Simulation summary

| crystal | space group | case | lab value | theory | result |
|---|---|---|---|---|---|
| Ti3AlN4 (11-20) | P3m1 | film 8.0 angstroms in thickness | - | rev-vdW-DF2 | near-Fermi-level density of states (DOS, window half-width ≈ 0.2 eV) 0.395 states/eV per atom |
| rock-salt potassium fluoride (001) | - | film 10.6 angstroms in thickness | bulk KF (Fm-3m): band gap = 10.8 eV | PBEsol | calculated bandgap 5.29 eV |
| K3P (potassium phosphide) | P63/mmc | neutral P monovacancy, 24-atom simulation cell | - | HSEsol | calculated maximum bandgap in the neighbourhood of the Fermi energy 0.601 eV; calculated energy gap between occupied and unoccupied states 0.000 eV |
| 3C-aluminum nitride (110) | - | film 18.6 angstroms in thickness | AlN (P63mc): ionisation energy = 9.5 eV (air-exposed epitaxial film, unchanged after sputter and anneal, synchrotron ARUPS) | r²SCAN | IP 5.82 eV |
| Zr2CS MAX phase | P63/mmc | Si substituting for C, 1 in 8 | - | PBEsol | energy of substitution 2.18 eV |
| Zn2SO (110) | P4/mmm | film 9.5 angstroms in thickness | - | revPBE | conduction band minimum below the vacuum level 4.41 eV |
| Ta2NbC3 | C2/m | Ti replacing Nb, 1 of 5 replaced | - | PBE | near-Fermi-level density of states (DOS, window half-width ≈ 0.4 eV) 0.332 states/eV per atom |
| NiPdGe2 (100) | Pmn21 | film 3.5 angstroms in thickness | - | r²SCAN | work function φ 4.97 eV |
| C49 titanium disilicide (001) | - | film 8.9 angstroms in thickness | TiSi2 (Fddd): work function = 4 eV (approximate mid-value of reported values) | PBEsol | work function φ 4.54 eV |
| LaZnSbO (100) | P4/nmm | film 4.2 angstroms in thickness | - | PBE | ⟨dNN⟩ 2.436 Å; height difference between the highest and lowest nuclei in the film 3.301 Å; shortest interatomic contact 2.239 Å |
| BaSrF2Cl2 (110) | Imma | film 8.6 angstroms in thickness | - | revTPSS | IP 6.54 eV |
| Sb4Se5S | Pmn21 | - | - | PBE+D3(BJ) | E_f -0.28 eV/atom |
| inverse spinel cadmium stannate | Imma | neutral native Cd interstitial, 28-atom simulation cell | - | PBEsol | maximum host-atom displacement Δr_max 2.007 Å |
| SnSiO4 (110) | I41/amd | film 4.6 angstroms in thickness | - | revPBE+D3(BJ) | IP 7.90 eV |
| AgCuAl2 | P-6m2 | - | - | PBEsol | mean atomic volume 14.7 Å^3/atom |
| TiWN | P3m1 | neutral W monovacancy, 27-atom supercell, elemental reference states | - | PBEsol | energy of formation 2.12 eV |